formula & symmetry & case & theory & remark & result & observed \\
\hline
Zn$_6$CdO$_7$ & C2/m, monoclinic & - & DFT (PBE) & - & lattice parameter a 10.29 Å; b lattice parameter 3.097 Å; cell length c 9.413 Å; mass per unit volume 6.859 g/cm3; average nearest-neighbour interatomic distance 2.134 Å; ∠(a, c) of the conventional cell 95.69 ° & - \\
Pb5Se3Te2 & C2/m & +1% biaxial strain in the (001) plane & PET-MAD-S 1.6 (machine-learned potential) & - & cell volume per atom 32 Å³ per atom & - \\
CdPb$_3$Se$_4$ & C2/m, monoclinic & +3% biaxial strain parallel to (100) & PET-MAD-S 1.6 (machine-learned potential) & - & energy relative to the unstrained structure 9.436 meV per atom; average of the two in-plane principal stresses (tension taken as positive) 1.840 GPa & - \\
Ta$_2$RbO$_5$ & Cmmm, orthorhombic & - & r2SCAN meta-GGA & - & mass per unit volume 8.600 g/cm3; average nearest-neighbour interatomic distance 2.109 Å; lattice parameter a 4.141 Å; b lattice parameter 12.50 Å; cell length c 3.934 Å; ⟨d⟩ from the Ta site to its 5 NNs 2.016 Å & - \\
GaIn$_5$N$_6$ & P3m1, trigonal & +1.5% biaxial strain parallel to (0001) & DFT (PBEsol) & - & ε$_⊥$ (normal to the (0001) plane) -1.103 % & - \\
GaInTe$_2$ & - & two-dimensional crystal & MACE-MPA-0+D3(BJ) (machine-learned potential) & without LO-TO splitting & top zone-centre optical mode 237 cm^-1 & - \\
Zr$_3$HfO$_8$ & R-3m, rhombohedral & - & SevenNet-0 (machine-learned potential) & - & ΔE$_f$ -3.4 eV per atom & - \\
B2 HfRu & Pm-3m & - & AM05 & - & cell volume per atom 16 Å³ per atom & volume = 16.90 Å³/atom (diffraction) \\
iron monoboride (FeB) & Pnma, orthorhombic & -1% biaxial strain parallel to (010) & DFT (PBEsol) & - & cell volume per atom 8 Å³ per atom & unstrained FeB (Pnma): volume = 8.23 Å³/atom (300 K, diffraction) \\
TiNbVN3 & P3m1 & +0.8% biaxial strain in the (11-20) plane & DFT (PBE) & - & ε$_⊥$ (normal to the (11-20) plane) -0.411 % & - \\
GeSn$_2$N$_4$ & P2$_1$/m, monoclinic & - & HSE06@PBE & - & calculated minimum direct energy gap 2.001 eV & - \\
titanium(III) oxide (Ti$_2$O$_3$) & R-3c, rhombohedral & at the lattice parameters of V$_2$O$_3$ & DFT-LDA & - & electronic density of states near the Fermi level (within about 0.2 eV) 0.514 states/eV per atom & - \\
wurtzite gallium arsenide & P6$_3$mc, hexagonal & - & DFT (PBEsol) & - & speed of sound (shear waves, polycrystal) 2.828 km s⁻¹; Debye temperature from elastic constants 327.5 K & GaAs (F-43m): transverse speed of sound = 3.35 km/s (single crystal, 300 K, piezoelectrically active shear mode); GaAs (phase not stated): Debye temperature = 359 K (150 K, calorimetric) \\
Cu$_2$AlTi & P4mm, tetragonal & - & DFT (PBEsol) & - & electronic density of states near the Fermi level (within about 0.2 eV) 0.643 states/eV per atom; avg. Fermi velocity v$_F$ 3.620 10⁵ m/s; unscreened plasma energy averaged over polarisation directions 4.662 eV; basal-plane Drude plasma energy ħω_p 4.408 eV; c-axis Drude plasma frequency 5.132 eV; ρ × λ (directional average) 10.11 10⁻¹⁶ Ω m² & - \\
ZnCu$_7$ & P2/m, monoclinic & - & PW91 & - & N(E$_F$) 0.288 states/eV per atom & - \\
wurtzite InAs & P63mc & - & B3PW91 & - & calculated band gap 0.5 eV & InAs (wurtzite, P63mc): band gap = 0.44 eV (nanostructure, 300 K, polarized photocurrent spectroscopy) \\
ZnCa$_5$O$_6$ & P-3m1, trigonal & - & HSE06@PBE & - & calculated minimum direct energy gap 5.247 eV & - \\
Co$_2$FeSi & Fm-3m, cubic & - & DFT (PBEsol) & - & cell volume per atom 11 Å³ per atom & - \\
MoW$_2$Te$_2$SSe$_3$ & - & two-dimensional crystal, biaxial strain ε$_∥$ = -1.5% & HSE06@PBE & - & calculated minimum direct energy gap 1.975 eV & - \\
In$_4$Ag & I4/mmm, tetragonal & - & r2SCAN meta-GGA & - & ΔE$_f$ 0.0 eV per atom & - \\
GdFePt & Imma & - & PET-OMat-S (machine-learned potential) & - & Hill-averaged shear modulus G$_H$ 54.71 GPa; isotropic Young's modulus in the Voigt–Reuss–Hill (VRH) scheme 143.5 GPa & - \\
GaAlN2 & P4/mmm & - & DFT (PBEsol) & - & compression modulus 249 GPa & - \\
Na$_6$SbPTe$_8$ & Amm2, orthorhombic & - & rSCAN & doubtful: it includes the strain energy of another functional's geometry & ΔE$_f$ -0.6 eV per atom & - \\
Mo$_2$Se$_3$Te & P3m1, trigonal & under biaxial strain of +1.5% in the (0001) plane, other dimensions fixed & r2SCAN meta-GGA & - & direction-averaged hole mass m$_h$ (harmonic mean) 0.961 m0 & - \\